| compound | symmetry | case | functional | remark | result | measured |
|---|---|---|---|---|---|---|
| ordered In$_{0.25}$Ga$_{0.75}$P$_{0.75}$As$_{0.25}$ | Amm2 | +1% uniaxial strain along [001] | hybrid DFT (HSE06) | - | calculated band gap 1.66 eV | - |
| MgMoN$_2$ | P6$_3$/mmc | +4.5% biaxial strain in the (10-10) plane, other dimensions held | DFT (PBEsol) | - | lowest zone-center optical phonon frequency (negative if imaginary) 93.00 1/cm; average electronic part of the relative permittivity 12.04; static refractive index n(0) averaged over directions 3.470 | - |
| Cu2Sn | P-3m1 | - | hybrid DFT (HSE06) | - | atomic volume 16.1 Å3/atom | - |
| MgGaP | P4/nmm | - | hybrid DFT (HSE06) | - | atomic volume 19.5 Å3/atom | - |
| TaNb$_2$Au$_6$Pb$_3$ | Cmmm | on the lattice of TaNb2Au6Ga3 | hybrid DFT (HSE06) | - | calculated band gap 0.00 eV | - |
| fergusonite LaNbO$_4$ | C2/c | +1.2% biaxial strain in the (001) plane | hybrid DFT (HSE06) | - | calculated band gap 5.59 eV | unstrained LaNbO4 (monoclinic fergusonite, C2/c): band gap = 4.35 eV (powder, UV-vis diffuse reflectance) |
| LaRh2In2B | P4/mmm | - | DFT (PBEsol) | - | atomic volume 18.5 Å3/atom | - |
| RhHf | Pm-3m | - | DFT (PBEsol) | without LO-TO splitting | highest Γ-point phonon frequency 148 1/cm | - |
| CoNiAl$_2$ | P4/mmm | - | DFT (PBEsol) | - | atomic volume 11.5 Å3/atom | - |
| A15 Zr3Au | Pm-3n | - | r2SCAN+D3(BJ) | - | atomic volume 20.6 Å3/atom | volume = 20.64 Å³/atom (diffraction) |
| Ag$_2$PbO$_2$ | C2/c | -2.4% biaxial strain in the (010) plane | DFT (r2SCAN) | - | lowest zone-center optical phonon frequency (negative if imaginary) 33.95 1/cm; average electronic part of the relative permittivity 6.883; static refractive index n(0) averaged over directions 2.624 | - |
| Pt2Pd3 | I4/mmm | +1% biaxial strain in the (110) plane | DFT (r2SCAN) | - | lowest zone-center optical phonon frequency (negative if imaginary) 58.09 1/cm | - |
| Zr$_3$Pt$_3$GeSi$_2$ | Imm2 | - | WC | - | hole effective mass (harmonic mean over directions) 0.459 m₀ | - |
| chalcopyrite-type CuPN$_2$ | - | -0.8% biaxial strain in the (110) plane | DFT (r2SCAN) | - | lowest zone-center optical phonon frequency (negative if imaginary) 115.9 1/cm; average electronic part of the relative permittivity 6.060; static refractive index n(0) averaged over directions 2.462 | - |
| Ba$_2$LaSbO$_6$ | Fm$\bar{3}$m | - | LDA (VWN) | - | calculated band gap 4.04 eV | - |
| ZrSn$_2$O$_6$ | P$\bar{3}$1m | - | DFT (PBEsol) | - | C33 223.4 GPa; C44 127.0 GPa; VRH Poisson's ratio 0.288; longitudinal acoustic velocity (polycrystalline average) 7.062 km s⁻¹; isotropic aggregate V$_S$ 3.850 km s⁻¹; Debye characteristic temperature from elastic data 554.8 K | - |